First-principles data

Crystal  Space group  Case  Functional  Remark  Result  measured
CsPrMnTe$_3$  Cmcm  -  HSE  4f levels left out  calculated E$_{gap}$ 2.11 eV  -
cadmium orthosilicate  R$\bar{3}$  -  r²SCAN  -  magnetization M 0.00 Bohr magnetons per atom  -
RaMnPF  P4/nmm  -  HSE  -  calculated direct band gap 2.01 eV  -
Ga$_5$As$_3$Te$_3$  Pmm2  (132) slab  r2SCAN+rVV10  -  surface energy 0.66 J/m2  -
Cd$_2$ZnS$_3$  Imm2  -  r²SCAN  -  electronic dielectric constant 5.51; frequency of the softest optical mode at the Brillouin-zone center 52 cm-1; highest Γ-point phonon frequency including LO–TO splitting 325 cm-1; average frequency of the IR-active modes 240 cm-1  -
Co$_6$Ge$_2$B  Amm2  -  r²SCAN  -  enthalpy of formation -0.03 eV atom⁻¹  -
Ba$_2$Bi$_3$  Immm  -  r2SCAN+rVV10  -  atomic volume 38.5 A^3/atom  volume = 38.43 Å³/atom (293 K, diffraction)
Sr8P5I  I-4  (121) surface  r2SCAN+rVV10  may be polar  surface energy 0.80 J/m2  -